Simulation summary

* SnSi₇C₃Ge₅ in R3m, strained +0.75% in shear between [11̄00] and [112̄0]: r2SCAN meta-GGA density of states within about 0.4 eV of the Fermi level 0.087 states/eV per atom, energy relative to the unstrained cell 0.195 meV/atom, shear stress 0.455 GPa
* ZnCuPdLa in R3m: PET-OMat-S (machine-learned potential) lowest optical phonon at the zone centre (negative if imaginary) 85.47 cm⁻¹
* bcc tantalum: r2SCAN meta-GGA lattice constant a 3.305 Å, density 16.65 g/cm³, mean distance to the nearest neighbour 2.862 Å, shortest distance from Ta to its first shell of neighbours 2.862 Å, longest distance from Ta to its first shell of neighbours 2.862 Å [measured: a = 3.296 Å (bcc, 293 K), density = 16.6 g/cm³ (cubic)]
* PbAg₈ in I4/mmm: EAM (force field) volume 18.5 Å³ per atom
* C18H10F2N2O4 in P-1, at 3 GPa: r²SCAN+rVV10 volume 8.7 Å³ per atom [measured: C18H10F2N2O4 (P-1) at ambient pressure: volume = 10.92 Å³/atom (293 K, diffraction)]
* TeAsI in Pm, Pm site ordering, fraction of unlike pairs = 67%: MACE-MPA-0+D3(BJ) (machine-learned potential) (remark: doubtful) volume 31.4 Å³ per atom
* Ca₆SO₂Br₆ in P3̄1m, lattice fixed to that of Ca₆SO₂Cl₆: MGGAC mean electron mass 0.71 electron masses
* wurtzite-kesterite ZnAg₂SiS₄, under an applied pressure of 3 GPa: HSE06 hybrid DFT longest distance from Zn to its first shell of neighbours 2.341 Å, change in volume -4.241 %